Task: estimate the r²SCAN result for CoPt9Cu2 (P4/mmm) (remark: metallic, and in good metals electrons carry most of the heat).
Answer: B/G ratio 2.94, speed of sound (longitudinal) 4.37 km s⁻¹, shear-wave speed c_s 2.11 km s⁻¹, average sound velocity 2.37 km s⁻¹, Debye temperature 290 K and minimum lattice thermal conductivity κ_min 0.81 W m⁻¹ K⁻¹

Q: What does r2SCAN+rVV10 give for C28H22Cl4N2Pt (P-1)?
A: The B/G ratio is 2.33, the speed of sound (longitudinal) is 3.15 km s⁻¹, the shear-wave speed c_s is 1.64 km s⁻¹, the average sound velocity is 1.84 km s⁻¹, the Debye temperature is 241 K and the minimum lattice thermal conductivity κ_min is 0.69 W m⁻¹ K⁻¹.

Q: What does r²SCAN give for Sc4FeBi (C2/c) (remark: metallic, and in good metals electrons carry most of the heat)?
A: The B/G ratio is 2.98, the speed of sound (longitudinal) is 3.96 km s⁻¹, the shear-wave speed c_s is 1.91 km s⁻¹, the average sound velocity is 2.14 km s⁻¹, the Debye temperature is 225 K and the minimum lattice thermal conductivity κ_min is 0.54 W m⁻¹ K⁻¹.

Task: estimate the r²SCAN result for CaYPd2 (P4/mmm) (remark: metallic, and in good metals electrons carry most of the heat).
Answer: B/G ratio 2.30, speed of sound (longitudinal) 4.07 km s⁻¹, shear-wave speed c_s 2.14 km s⁻¹, average sound velocity 2.39 km s⁻¹, Debye temperature 255 K and minimum lattice thermal conductivity κ_min 0.60 W m⁻¹ K⁻¹

Task: estimate the r²SCAN result for Mg4Pt5Al (P4/mmm) (remark: metallic, and in good metals electrons carry most of the heat).
Answer: B/G ratio 2.28, speed of sound (longitudinal) 4.40 km s⁻¹, shear-wave speed c_s 2.31 km s⁻¹, average sound velocity 2.59 km s⁻¹, Debye temperature 310 K and minimum lattice thermal conductivity κ_min 0.82 W m⁻¹ K⁻¹

Q: What does r²SCAN give for SrRuO3 (Cmcm)?
A: The B/G ratio is 1.80, the speed of sound (longitudinal) is 6.72 km s⁻¹, the shear-wave speed c_s is 3.79 km s⁻¹, the average sound velocity is 4.22 km s⁻¹, the Debye temperature is 546 K and the minimum lattice thermal conductivity κ_min is 1.5 W m⁻¹ K⁻¹.
When SrRuO3 (Pnma) is measured, the longitudinal speed of sound is 6.31 km/s (at 97% of the theoretical density, at room temperature, by ultrasonic pulse-echo, on a sintered polycrystal), the transverse speed of sound is 3.083 km/s (polycrystal, 295 K, experimental column of Table IV) and the Debye temperature is 448 K (polycrystal, from elastic constants, speeds of sound).

Task: estimate the r2SCAN+U result for MgVP2O7 (P21/c).
Answer: B/G ratio 1.95, speed of sound (longitudinal) 7.93 km s⁻¹, shear-wave speed c_s 4.38 km s⁻¹, average sound velocity 4.88 km s⁻¹, Debye temperature 648 K and minimum lattice thermal conductivity κ_min 1.9 W m⁻¹ K⁻¹

Q: What does r²SCAN give for Ba2AuGeSi2 (Fmmm) (remark: metallic, and in good metals electrons carry most of the heat)?
A: The B/G ratio is 1.40, the speed of sound (longitudinal) is 4.30 km s⁻¹, the shear-wave speed c_s is 2.60 km s⁻¹, the average sound velocity is 2.87 km s⁻¹, the Debye temperature is 286 K and the minimum lattice thermal conductivity κ_min is 0.59 W m⁻¹ K⁻¹.

Task: estimate the r2SCAN+rVV10 result for BaCuSnSb (Cmcm) (remark: metallic, and in good metals electrons carry most of the heat).
Answer: B/G ratio 1.95, speed of sound (longitudinal) 3.67 km s⁻¹, shear-wave speed c_s 2.02 km s⁻¹, average sound velocity 2.26 km s⁻¹, Debye temperature 224 K and minimum lattice thermal conductivity κ_min 0.48 W m⁻¹ K⁻¹

Task: estimate the r²SCAN result for Zn4GaAl4 (I4/mmm) (remark: metallic, and in good metals electrons carry most of the heat).
Answer: B/G ratio 4.24, speed of sound (longitudinal) 4.63 km s⁻¹, shear-wave speed c_s 1.96 km s⁻¹, average sound velocity 2.22 km s⁻¹, Debye temperature 265 K and minimum lattice thermal conductivity κ_min 0.77 W m⁻¹ K⁻¹

Task: estimate the r2SCAN+U result for NiReF6 (R-3).
Answer: B/G ratio 1.27, speed of sound (longitudinal) 3.55 km s⁻¹, shear-wave speed c_s 2.20 km s⁻¹, average sound velocity 2.42 km s⁻¹, Debye temperature 311 K and minimum lattice thermal conductivity κ_min 0.82 W m⁻¹ K⁻¹

Task: estimate the r²SCAN result for BaAuAl2Sn (I4mm) (remark: metallic, and in good metals electrons carry most of the heat).
Answer: B/G ratio 1.83, speed of sound (longitudinal) 3.93 km s⁻¹, shear-wave speed c_s 2.21 km s⁻¹, average sound velocity 2.46 km s⁻¹, Debye temperature 252 K and minimum lattice thermal conductivity κ_min 0.55 W m⁻¹ K⁻¹

Task: estimate the r²SCAN result for Pt8Sn (I4/mmm) (remark: metallic, and in good metals electrons carry most of the heat).
Answer: B/G ratio 4.39, speed of sound (longitudinal) 4.08 km s⁻¹, shear-wave speed c_s 1.70 km s⁻¹, average sound velocity 1.93 km s⁻¹, Debye temperature 229 K and minimum lattice thermal conductivity κ_min 0.66 W m⁻¹ K⁻¹

Q: What does r2SCAN+U give for Sr2FeInO5 (Cmc21)?
A: The B/G ratio is 1.92, the speed of sound (longitudinal) is 5.66 km s⁻¹, the shear-wave speed c_s is 3.14 km s⁻¹, the average sound velocity is 3.50 km s⁻¹, the Debye temperature is 435 K and the minimum lattice thermal conductivity κ_min is 1.2 W m⁻¹ K⁻¹.

Task: estimate the r²SCAN result for Sr3CaRh (C2/m) (remark: metallic, and in good metals electrons carry most of the heat).
Answer: B/G ratio 1.64, speed of sound (longitudinal) 3.30 km s⁻¹, shear-wave speed c_s 1.91 km s⁻¹, average sound velocity 2.12 km s⁻¹, Debye temperature 184 K and minimum lattice thermal conductivity κ_min 0.34 W m⁻¹ K⁻¹

Q: What does r²SCAN give for CaZrNi2 (P4/mmm) (remark: metallic, and in good metals electrons carry most of the heat)?
A: The B/G ratio is 2.14, the speed of sound (longitudinal) is 4.78 km s⁻¹, the shear-wave speed c_s is 2.57 km s⁻¹, the average sound velocity is 2.86 km s⁻¹, the Debye temperature is 324 K and the minimum lattice thermal conductivity κ_min is 0.79 W m⁻¹ K⁻¹.

Task: estimate the r²SCAN result for LaYAuZn (P4mm) (remark: metallic, and in good metals electrons carry most of the heat).
Answer: B/G ratio 2.42, speed of sound (longitudinal) 3.57 km s⁻¹, shear-wave speed c_s 1.84 km s⁻¹, average sound velocity 2.06 km s⁻¹, Debye temperature 211 K and minimum lattice thermal conductivity κ_min 0.48 W m⁻¹ K⁻¹

Task: estimate the r²SCAN result for Ca2RhAu (P4/mmm) (remark: metallic, and in good metals electrons carry most of the heat).
Answer: B/G ratio 2.17, speed of sound (longitudinal) 3.75 km s⁻¹, shear-wave speed c_s 2.01 km s⁻¹, average sound velocity 2.24 km s⁻¹, Debye temperature 240 K and minimum lattice thermal conductivity κ_min 0.56 W m⁻¹ K⁻¹

Task: estimate the r²SCAN result for ordered Sc2CuGa0.5Al0.5 (R-3m) (remark: metallic, and in good metals electrons carry most of the heat).
Answer: B/G ratio 2.00, speed of sound (longitudinal) 5.67 km s⁻¹, shear-wave speed c_s 3.10 km s⁻¹, average sound velocity 3.46 km s⁻¹, Debye temperature 392 K and minimum lattice thermal conductivity κ_min 0.96 W m⁻¹ K⁻¹

Task: estimate the r2SCAN+rVV10 result for C22H20F4I2N4O2 (P-1).
Answer: B/G ratio 1.98, speed of sound (longitudinal) 3.21 km s⁻¹, shear-wave speed c_s 1.76 km s⁻¹, average sound velocity 1.97 km s⁻¹, Debye temperature 269 K and minimum lattice thermal conductivity κ_min 0.79 W m⁻¹ K⁻¹

Task: estimate the r²SCAN result for Y6RuZn5 (Cmmm) (remark: metallic, and in good metals electrons carry most of the heat).
Answer: B/G ratio 1.89, speed of sound (longitudinal) 4.50 km s⁻¹, shear-wave speed c_s 2.51 km s⁻¹, average sound velocity 2.79 km s⁻¹, Debye temperature 297 K and minimum lattice thermal conductivity κ_min 0.67 W m⁻¹ K⁻¹

Q: What does r²SCAN give for NbVCr (Imma) (remark: metallic, and in good metals electrons carry most of the heat)?
A: The B/G ratio is 2.43, the speed of sound (longitudinal) is 6.43 km s⁻¹, the shear-wave speed c_s is 3.32 km s⁻¹, the average sound velocity is 3.71 km s⁻¹, the Debye temperature is 454 K and the minimum lattice thermal conductivity κ_min is 1.2 W m⁻¹ K⁻¹.

Q: What does r2SCAN+rVV10 give for La4BiSbAs2 (P2/m) (remark: metallic, and in good metals electrons carry most of the heat)?
A: The B/G ratio is 1.69, the speed of sound (longitudinal) is 4.11 km s⁻¹, the shear-wave speed c_s is 2.36 km s⁻¹, the average sound velocity is 2.62 km s⁻¹, the Debye temperature is 245 K and the minimum lattice thermal conductivity κ_min is 0.48 W m⁻¹ K⁻¹.

Task: estimate the r²SCAN result for GdY7O12 (I212121).
Answer: B/G ratio 2.27, speed of sound (longitudinal) 6.61 km s⁻¹, shear-wave speed c_s 3.48 km s⁻¹, average sound velocity 3.89 km s⁻¹, Debye temperature 470 K and minimum lattice thermal conductivity κ_min 1.2 W m⁻¹ K⁻¹

Q: What does r²SCAN give for Hf2ON2 (P1)?
A: The B/G ratio is 2.08, the speed of sound (longitudinal) is 5.95 km s⁻¹, the shear-wave speed c_s is 3.22 km s⁻¹, the average sound velocity is 3.60 km s⁻¹, the Debye temperature is 459 K and the minimum lattice thermal conductivity κ_min is 1.3 W m⁻¹ K⁻¹.

Task: estimate the r²SCAN result for alpha-Cu3V2O8 (P-1).
Answer: B/G ratio 1.94, speed of sound (longitudinal) 4.97 km s⁻¹, shear-wave speed c_s 2.75 km s⁻¹, average sound velocity 3.06 km s⁻¹, Debye temperature 399 K and minimum lattice thermal conductivity κ_min 1.1 W m⁻¹ K⁻¹

Task: estimate the r²SCAN result for Ca2Te3O8 (C2/c).
Answer: B/G ratio 1.42, speed of sound (longitudinal) 3.67 km s⁻¹, shear-wave speed c_s 2.21 km s⁻¹, average sound velocity 2.45 km s⁻¹, Debye temperature 275 K and minimum lattice thermal conductivity κ_min 0.64 W m⁻¹ K⁻¹

Task: estimate the r²SCAN result for TaCrMn (Imma) (remark: metallic, and in good metals electrons carry most of the heat).
Answer: B/G ratio 2.07, speed of sound (longitudinal) 5.16 km s⁻¹, shear-wave speed c_s 2.79 km s⁻¹, average sound velocity 3.12 km s⁻¹, Debye temperature 388 K and minimum lattice thermal conductivity κ_min 1.0 W m⁻¹ K⁻¹

Task: estimate the r²SCAN result for Ca2NBr (R-3m).
Answer: B/G ratio 1.51, speed of sound (longitudinal) 5.69 km s⁻¹, shear-wave speed c_s 3.37 km s⁻¹, average sound velocity 3.74 km s⁻¹, Debye temperature 408 K and minimum lattice thermal conductivity κ_min 0.93 W m⁻¹ K⁻¹

Task: estimate the r²SCAN result for Nb2Si2O8(SO4) (Cc).
Answer: B/G ratio 1.97, speed of sound (longitudinal) 6.38 km s⁻¹, shear-wave speed c_s 3.51 km s⁻¹, average sound velocity 3.91 km s⁻¹, Debye temperature 475 K and minimum lattice thermal conductivity κ_min 1.2 W m⁻¹ K⁻¹

Task: estimate the r²SCAN result for Mg6Pt5Cu (P2/m) (remark: metallic, and in good metals electrons carry most of the heat).
Answer: B/G ratio 2.17, speed of sound (longitudinal) 4.34 km s⁻¹, shear-wave speed c_s 2.32 km s⁻¹, average sound velocity 2.59 km s⁻¹, Debye temperature 310 K and minimum lattice thermal conductivity κ_min 0.81 W m⁻¹ K⁻¹

Task: estimate the r²SCAN result for Sr4Ag3Zn (Pmm2) (remark: metallic, and in good metals electrons carry most of the heat).
Answer: B/G ratio 2.18, speed of sound (longitudinal) 3.10 km s⁻¹, shear-wave speed c_s 1.65 km s⁻¹, average sound velocity 1.85 km s⁻¹, Debye temperature 174 K and minimum lattice thermal conductivity κ_min 0.36 W m⁻¹ K⁻¹